DFT results

1. LaAu$_{3}$Al$_{3}$ in Pmmn, (010) surface plane, 10.6 Å thick film: HSE06 electron work function 4.1 eV
2. linzhiite (iron disilicide), (001) surface plane, 20.4 Å thick film: HSE06 electron work function 5.7 eV; vs experiment: FeSi2 (Cmce): work function 4.7 eV (film, ultraviolet photoelectron spectroscopy)